How well do first-principles methods describe In2Mo15Se19 (R-3c)?

Density. In the lab it is 6.59 g/cm³ (rhombohedral, directly measured density). Calculations give 6.49 g/cm³ with r2SCAN meta-GGA.

Volume. Measurements give 21.87 Å³/atom (diffraction). Calculations give 22.53 Å³/atom with r2SCAN meta-GGA.

Band gap. In the lab it is 0 eV (rhombohedral In2Mo15Se19 type, a metal, no gap). Calculations give 0.00 eV with r2SCAN meta-GGA and 0.00 eV with HSE06 hybrid DFT.